Computed values

At the r2SCAN+D3(BJ) level, Al2Te2S3 (C2/m, monoclinic) shows a ΔEf of -0.65 eV atom⁻¹.
According to MACE-MPA-0 (machine-learned potential), Zr2Ti2MoC4 (Cm, monoclinic) has a ΔEf of -0.67 eV atom⁻¹.
According to BEEF-vdW, Ti4TaCo5 (P4/mmm, tetragonal) (remark: doubtful: it includes the strain energy of another functional's geometry) has a ΔEf of -0.33 eV atom⁻¹.
According to hybrid DFT (HSE06), Hf5RhSb2 (I4/mcm, tetragonal) (remark: doubtful: it includes the strain energy of another functional's geometry) has a ΔEf of -0.66 eV atom⁻¹.
At the MACE-MPA-0 (machine-learned potential) level, TaAl6 (I4/mmm, tetragonal) shows a ΔEf of -0.05 eV atom⁻¹.
At the MACE-MPA-0+D3(BJ) (machine-learned potential) level, perovskite YGaO3 (Pnma) shows a ΔEf of -2.96 eV atom⁻¹.
According to DFT (r2SCAN), Ti2Ni5Pd (I4/mmm, tetragonal) has a ΔEf of -0.45 eV atom⁻¹.
At the r2SCAN-L level, BaScZn2 (P4/mmm, tetragonal) (remark: doubtful: it includes the strain energy of another functional's geometry) shows a ΔEf of -0.22 eV atom⁻¹.
According to SCAN, calcium metagermanate (CaGeO3) (I4/mcm, tetragonal) (remark: doubtful: it includes the strain energy of another functional's geometry) has a ΔEf of -2.52 eV atom⁻¹. Experimentally, CaGeO3 (triclinic, P-1) has a formation enthalpy of -1285.3 kJ/mol, or -2.6642 eV/atom (298 K).
According to DFT (PBEsol), K2YO6I (Fm-3m, cubic) has a ΔEf of -1.82 eV atom⁻¹.
According to DFT (r2SCAN), Sc5RuAu4 (P4/mmm, tetragonal) has a ΔEf of -0.85 eV atom⁻¹.
At the DFT (PBEsol) level, Ag5Cu (Amm2, orthorhombic) shows a ΔEf of 0.06 eV atom⁻¹.
According to r2SCAN+rVV10, a sheet of NbV3Te8 (R-3m, rhombohedral) (1 layer) has a ΔEf of -0.37 eV atom⁻¹.
At the SevenNet-l3i5 (machine-learned potential) level, Mg3Zn5O8 (Pm) shows a ΔEf of -1.88 eV atom⁻¹.
According to SevenNet-0 (machine-learned potential), La4Y4Sn3GeO2 (Amm2) has a ΔEf of -1.47 eV atom⁻¹.
According to hybrid DFT (HSE06), Zn2SnSe3S (Cm, monoclinic) has a ΔEf of -0.65 eV atom⁻¹.
At the PET-OMat-S (machine-learned potential) level, Ca2Ag4SnGe3 (Amm2, orthorhombic) shows a ΔEf of -0.30 eV atom⁻¹.
According to DFT (r2SCAN), Ba8Ir4CuAu3 (R3m, rhombohedral) (remark: doubtful) has a ΔEf of -0.33 eV atom⁻¹.
According to DFT (r2SCAN), Fe6CrMo2Mn3 (Immm, orthorhombic) (remark: doubtful) has a ΔEf of 0.19 eV atom⁻¹.
According to DFT (PBEsol), Ba4SbI5 (C2/m) has a ΔEf of -1.79 eV atom⁻¹.
According to PET-MAD-S 1.6 (machine-learned potential), Pd3Ag2Hg2 (C2/c, monoclinic) has a ΔEf of -0.15 eV atom⁻¹.
At the r2SCAN-L level, IrCo5Ni (I4mm, tetragonal) (remark: doubtful: it includes the strain energy of another functional's geometry) shows a ΔEf of 0.07 eV atom⁻¹.
According to DFT (PBEsol), copper(I) hydride (CuH) (P6_3mc, hexagonal) has a ΔEf of 0.08 eV atom⁻¹. Experiment gives CuH (P63mc) a formation enthalpy of 5.1 kcal/mol, or 0.111 eV/atom (298 K).
At the AM05 level, cadmium selenide (CdSe) (P4_2/mnm, tetragonal) (remark: doubtful: it includes the strain energy of another functional's geometry) shows a ΔEf of -0.55 eV atom⁻¹. As measured, CdSe (P63mc) has a formation enthalpy of -143 kJ/mol (298 K, experimental value quoted from handbooks).
At the rev-vdW-DF2 level, a sheet of 1T-chromium ditelluride (1 layer) shows a ΔEf of -0.03 eV atom⁻¹.
According to rev-vdW-DF2, Ga4Al4Te3SeS4 (P3m1, trigonal) has a ΔEf of -0.64 eV atom⁻¹.
According to r2SCAN+D3(BJ), CaMgCu (P4/nmm, tetragonal) has a ΔEf of -0.06 eV atom⁻¹.
According to DFT (PBEsol), MgLaNi2P2 (P-3m1) has a ΔEf of -0.94 eV atom⁻¹.
At the DFT (PBEsol) level, Mg3IrAu2 (P4/mmm, tetragonal) shows a ΔEf of -0.48 eV atom⁻¹.
At the r2SCAN+rVV10 level, Ti2PtNiAl2 (P-6m2) shows a ΔEf of -0.72 eV atom⁻¹.
According to BEEF-vdW, Sr5Ga2 (C2/c, monoclinic) (remark: doubtful: it includes the strain energy of another functional's geometry) has a ΔEf of -0.24 eV atom⁻¹.
At the r2SCAN+SOC level, TaVMoC2 (R3m, rhombohedral) shows a ΔEf of -0.47 eV atom⁻¹.